Calculated properties

SnCd₂Tb (P4/mmm) by r2SCAN+rVV10 => volume per atom 23.3 Å3/atom
D022-TiGa3 (I4/mmm), no spin by r2SCAN meta-GGA => volume per atom 15.4 Å3/atom; vs measured: TiGa3 (I4/mmm): volume = 15.67 Å³/atom (diffraction)
GeSiO4 (I-4) by r2SCAN meta-GGA => volume per atom 15.2 Å3/atom
Pt₅Mg₂Ge (Pbam) by r2SCAN meta-GGA => volume per atom 15.0 Å3/atom
SnMg₂Gd (I4/mmm) by r2SCAN meta-GGA => volume per atom 25.6 Å3/atom
Zn₆Ni (Cmcm) by r2SCAN meta-GGA => volume per atom 13.9 Å3/atom
BiAuY (F-43m) by r2SCAN meta-GGA => volume per atom 27.4 Å3/atom
cuprite (Cu₂O) by HSEsol => volume per atom 12.6 Å3/atom; vs measured: volume = 12.97 Å³/atom (diffraction)
Rb₃NbO₈ (I-42m) by HSE06 hybrid DFT => volume per atom 17.3 Å3/atom
NiAuBi2 (P-3m1) by r2SCAN+rVV10 => volume per atom 22.1 Å3/atom
CaSb₄Te₇ (P-3m1) by optB86b-vdW => volume per atom 32.7 Å3/atom
Ru₃Ge₇ (Im-3m) by r2SCAN meta-GGA => volume per atom 16.3 Å3/atom
HoSeBr (Pmmn) by HSE06+D3 => volume per atom 28.9 Å3/atom
Pd₇SrSe₁₆O₄₀ (P-1) by HSE06+D3 => volume per atom 14.7 Å3/atom
Pt₂La₅O₁₂ (C2/m) by r2SCAN+rVV10 => volume per atom 15.3 Å3/atom
HoRhO3 (Pnma) by r2SCAN meta-GGA => volume per atom 11.3 Å3/atom
natisite-type VLi₂SiO₅ by r2SCANh => volume per atom 9.9 Å3/atom; vs measured: volume = 9.98 Å³/atom (293 K, diffraction)
SbSe₂ (C2/m) by r2SCAN+rVV10 => volume per atom 27.4 Å3/atom
Zr2NiAl3 (R-3m) by r2SCAN meta-GGA => volume per atom 16.6 Å3/atom
AlSc₃B₄ (Pmmm) by r2SCAN meta-GGA => volume per atom 12.2 Å3/atom
BiMgO3 (R3) by r2SCAN meta-GGA => volume per atom 12.6 Å3/atom
Nb₂Ti₃C₅ (C2/m) by r2SCAN meta-GGA => volume per atom 10.6 Å3/atom
BaPd5 (P6/mmm) by r2SCAN meta-GGA => volume per atom 19.3 Å3/atom
Nb₃NaO₈ (P2₁/m) by r2SCAN meta-GGA => volume per atom 15.8 Å3/atom; vs measured: Nb3NaO8 (Pmmn): volume = 14.05 Å³/atom (diffraction)